VO(SO4)·5H2O (Pmn21): theory against experiment

Volume
- experiment: 9.50 Å³/atom (diffraction)
- calculated, r²SCAN+U+rVV10: 9.03 Å³/atom